First-principles data

compound & symmetry & case & theory & remark & result & experiment \\
\hline
LiNiAlBr6 & P-1 & - & r2SCAN & the magnetic order is undecided & largest atomic moment 1.58 μB; magnetisation 0.09 T; lead of parallel spins over the best other order -2 meV per magnetic atom & - \\
ordered Cd₀.₅Zn₀.₅Te & R3m, No. 160 & - & HSE06 & - & calculated band gap 1.69 eV & - \\
TiGe₂O₆ & Pmn2₁, No. 31 & - & r2SCAN & - & bulk modulus 243 GPa & - \\
Sn₃Cd₄PbLi₈Te₁₆ & Pm, No. 6 & - & r2SCAN+rVV10 & - & density 4.94 g/cm³; energy above competing phases 36 meV/atom; cohesive energy 2.87 eV/atom & - \\
chalcopyrite-type BeSiP₂ & - & (211) facet & r2SCAN & - & surface energy 1.28 J/m2 & - \\
AlW₂Ti₂C₃ & P6̄m2, No. 187 & - & r2SCAN & - & shear modulus 144 GPa; Young's modulus 365 GPa & - \\
La2O2(CN2) & Cmce & - & r2SCAN & - & density 5.61 g/cm³; energy above competing phases -65 meV/atom; cohesive energy 6.72 eV/atom & - \\
Bi₂HgTa₅ & P4/mmm, No. 123 & (001) facet & r2SCAN & - & surface energy 0.15 J/m2 & - \\
NiGa2 & Fm-3m & (111) surface, no spin & r2SCAN & - & work function 4.33 eV & - \\
perovskite TiYO₃ & - & (010) facet & PET-MAD, on structures that it relaxed and DFT didn't & on (010), next to Ti and Y & energy of CH4's fragments side by side by a learned potential, which relaxed the structures -1.13 eV & - \\
Nb₆AsSeS₆ & Pm, No. 6 & - & r2SCAN & - & magnetic moment 0.02 μB/atom & - \\
wurtzite silver monoiodide & - & - & DD-RSH-CAM with spin-orbit coupling & - & calculated band gap 3.28 eV & band gap 2.8 eV \\
WMo3N4 & P63mc & - & PBEsol & - & formation energy -0.56 eV/atom & - \\
ordered Ta₀.₅Nb₀.₅C & I4₁/amd, No. 141 & temperature: 1600 & PET-MAD, by classical dynamics at 300 K & - & linear thermal expansion at 300 K in dynamics under a universal potential 7.4 10⁻⁶/K & - \\
In3TaSe4 & I-43m & - & r2SCAN+rVV10 & - & volume 29.5 Å³/atom & - \\
AlInO₃ & C2/c, No. 15 & interstitial hydrogen (Hᵢ) & the study of a defect in DD-RSH-CAM (with r2SCAN's lattice and size correction) & - & formation energy of interstitial H⁺ at the valence-band top, from H2 gas, by DD-RSH-CAM -3.86 eV & - \\